Simulation summary

Crystal & Space group & measured & Theory & Result \\
\hline
ordered In0.25Al0.75Sb & P3m1, no. 156 & - & DFT (r2SCAN) & crystal density 4.599 g/cm^3; avg. NN distance rNN 2.695 Å; lattice parameter a 4.418 Å; unit-cell parameter c 14.58 Å; average of the 4 shortest interatomic distances from the Sb site 2.716 Å \\
AgInSeTe & Cc, no. 9 & - & hybrid DFT (HSE06) & crystal density 5.723 g/cm^3; avg. NN distance rNN 2.678 Å; lattice parameter a 8.978 Å; unit cell dimension b 8.983 Å; unit-cell parameter c 7.571 Å; lattice angle β of the conventional cell 125.3 deg \\
TiMo2Pt & F-43m, no. 216 & - & DFT (r2SCAN) & crystal density 11.63 g/cm^3; avg. NN distance rNN 2.722 Å; lattice parameter a 6.285 Å; average of the 8 shortest interatomic distances from the Pt site 2.722 Å \\
CsRbLiSb & P21/m, no. 11 & - & DFT (r2SCAN) & crystal density 3.478 g/cm^3; avg. NN distance rNN 3.242 Å; lattice parameter a 6.823 Å; unit cell dimension b 6.571 Å; unit-cell parameter c 7.646 Å; lattice angle β of the conventional cell 104.8 deg \\
Ag2ZnSiS2Se2 & Fmm2, no. 42 & - & hybrid DFT (HSE06) & crystal density 4.856 g/cm^3; avg. NN distance rNN 2.316 Å; lattice parameter a 7.588 Å; unit cell dimension b 7.825 Å; unit-cell parameter c 12.24 Å; average of the 4 shortest interatomic distances from the Zn site 2.447 Å \\
MgZnHgO3 & P2/m, no. 10 & - & hybrid DFT (HSE06) & crystal density 7.815 g/cm^3; avg. NN distance rNN 2.042 Å; lattice parameter a 5.423 Å; unit cell dimension b 3.136 Å; unit-cell parameter c 8.647 Å; lattice angle β of the conventional cell 102.1 deg \\
VWCuPt & Pmmm, no. 47 & - & DFT (r2SCAN) & crystal density 14.81 g/cm^3; avg. NN distance rNN 2.616 Å; lattice parameter a 3.617 Å; unit cell dimension b 3.780 Å; unit-cell parameter c 4.046 Å; average of the 12 shortest interatomic distances from the Cu site 2.699 Å \\
SrNi2Si & Pmmn, no. 59 & a = 4.03, b = 6.512, c = 5.684 Å (X-ray diffraction, on the paper's own axes) & DFT (r2SCAN) & crystal density 5.273 g/cm^3; avg. NN distance rNN 2.491 Å; lattice parameter a 3.993 Å; unit cell dimension b 6.482 Å; unit-cell parameter c 5.672 Å; average of the 14 shortest interatomic distances from the Sr site 3.323 Å \\
CeAu2Al & Fm-3m, no. 225 & - & DFT (PBEsol) & crystal density 11.48 g/cm^3; avg. NN distance rNN 2.976 Å; lattice parameter a 6.873 Å; average of the 8 shortest interatomic distances from the Al site 2.976 Å \\
B4AsP3 & P-43m, no. 215 & - & DFT (r2SCAN) & crystal density 3.613 g/cm^3; avg. NN distance rNN 1.982 Å; lattice parameter a 4.595 Å; avg. distance from P to its 4 NNs 1.973 Å; avg. distance from As to its 4 NNs 2.040 Å \\
KTlPdClBr3 & Pm, no. 6 & - & hybrid DFT (HSE06) & crystal density 4.273 g/cm^3; avg. NN distance rNN 2.663 Å; lattice parameter a 7.412 Å; unit cell dimension b 4.366 Å; unit-cell parameter c 7.513 Å; lattice angle β of the conventional cell 92.30 deg \\
Hf2VAu & P4/mmm & - & DFT (r2SCAN) & crystal density 13.64 g/cm^3; avg. NN distance rNN 2.851 Å; lattice parameter a 3.291 Å; unit-cell parameter c 6.796 Å; average of the 8 shortest interatomic distances from the V site 2.819 Å \\